Calculated properties

Measurements on InNaS2 (R-3m) find a volume of 20.76 Å³/atom (diffraction). AM05 gives InNaS2 (R-3m) a V/N of 21.3 Å³/atom.